Computed values

OFR2 run on tetragonal Hf3TiGa4Sb4 [I4mm] finished: density of states within about 0.4 eV of the Fermi level = 0.723 states/eV per atom, energy of mixing from TiGaSb and HfGaSb in the P4/nmm structure = 7.140 meV/atom
HISS run on SrY2Ag2Au [I4mm] finished: density of states within about 0.4 eV of the Fermi level = 0.557 states/eV per atom
r2SCAN+rVV10 run on orthorhombic TiCu2 [Cmcm] finished: density of states within about 0.4 eV of the Fermi level = 0.534 states/eV per atom
vdW-DF3-opt2 run on monoclinic LiCa2La3Co3Cu3 [C2] finished: density of states within about 0.4 eV of the Fermi level = 0.698 states/eV per atom, energy of mixing from CaLaCoCu and LiLaCoCu in the Amm2 structure = 10.72 meV/atom
WC run on monoclinic Sc6BiSbPS3 [C2] finished: density of states within about 0.4 eV of the Fermi level = 0.445 states/eV per atom
LDA run on monoclinic Ca2MnN2 [C2/m] (remark: not the ground state) finished: density of states within about 0.4 eV of the Fermi level = 0.550 states/eV per atom, spin polarisation near the Fermi level = 29.89 %, largest spin moment on one atom = 0.803 μB
AM05 run on monoclinic Ta5NbC3 [Cm] finished: density of states within about 0.4 eV of the Fermi level = 0.402 states/eV per atom
HSE06+D3(BJ) run on trigonal K3Ga3S3Te2Se [P31m] finished: density of states within about 0.4 eV of the Fermi level = 0.607 states/eV per atom
HSE06 run on triclinic BaCaGa [P-1] finished: density of states within about 0.4 eV of the Fermi level = 0.610 states/eV per atom
PBEsol+SOC run on orthorhombic Na2FeBr4 [Cmmm] finished: density of states within about 0.4 eV of the Fermi level = 0.470 states/eV per atom, largest spin moment on one atom = 3.488 μB, largest orbital moment on one atom, in size = 0.145 μB
AM05 run on orthorhombic NbMo3 [Immm] finished: density of states within about 0.4 eV of the Fermi level = 0.554 states/eV per atom
PBEsol+SOC run on TiCrRu5Ir [Amm2] finished: density of states within about 0.4 eV of the Fermi level = 1.052 states/eV per atom
LDA run on orthorhombic GeSi9C2 [Pmm2], +2.4% uniaxial strain along [100] finished: density of states within about 0.4 eV of the Fermi level = 0.062 states/eV per atom
PBEsol run on tetragonal Co3RhSi8 [P422] finished: density of states within about 0.4 eV of the Fermi level = 0.347 states/eV per atom, highest zone-centre vibration of the computed cell = 421.2 cm⁻¹, energy of mixing from CoSi2 and RhSi2 in the I4/mcm structure = 18.21 meV/atom
r2SCAN run on trigonal TaSi5C4Ge2 [P3m1] finished: density of states within about 0.4 eV of the Fermi level = 0.257 states/eV per atom
HSE06 run on TaB2 [P63/mmc] finished: density of states within about 0.4 eV of the Fermi level = 0.082 states/eV per atom, shear modulus (Hill average) = 256.5 GPa, Young's modulus (Hill average) = 599.9 GPa, elastic constant C11 = 606.9 GPa, elastic constant C12 = 134.8 GPa, elastic constant C13 = 136.1 GPa [observed: TaB2 (P6/mmm): shear modulus 228 GPa (powder), Young's modulus 551 GPa (powder)]
PBEsol+SOC run on tetragonal Ba3Ti2Se6 [I4/mmm] (remark: doubtful) finished: density of states within about 0.4 eV of the Fermi level = 0.706 states/eV per atom, largest spin moment on one atom = 0.227 μB
r2SCAN run on monoclinic Sc2TiNbO7 [Cm] (remark: doubtful: a missing or small moment may come from starting with too little spin, or none) finished: density of states within about 0.4 eV of the Fermi level = 0.310 states/eV per atom
LDA run on orthorhombic Ta2SnVS8 [Pmm2] finished: density of states within about 0.4 eV of the Fermi level = 0.523 states/eV per atom, spin polarisation near the Fermi level = -6.16 %, largest spin moment on one atom = 0.766 μB
vdW-DF2 run on Ba2SnGe [C2] finished: density of states within about 0.4 eV of the Fermi level = 0.473 states/eV per atom
r2SCAN run on Y3CuPd2In3 [P-6] finished: density of states within about 0.4 eV of the Fermi level = 0.571 states/eV per atom, highest zone-centre vibration of the computed cell = 170.8 cm⁻¹, energy of mixing from YCuIn and YPdIn in the P-62m structure = 6.946 meV/atom
PBEsol run on orthorhombic TiWSi2O8 [Imm2] (remark: doubtful: two programs disagree under PBEsol) finished: density of states within about 0.4 eV of the Fermi level = 0.289 states/eV per atom
r2SCAN run on monoclinic In10PN [P2/m] (remark: doubtful: the cells may differ in a second way, such as a distortion that only some of them made, so their differences needn't come from the stated change) finished: density of states within about 0.4 eV of the Fermi level = 0.332 states/eV per atom
r2SCAN+SOC run on monoclinic In8SnPb [C2/m] finished: density of states within about 0.4 eV of the Fermi level = 0.445 states/eV per atom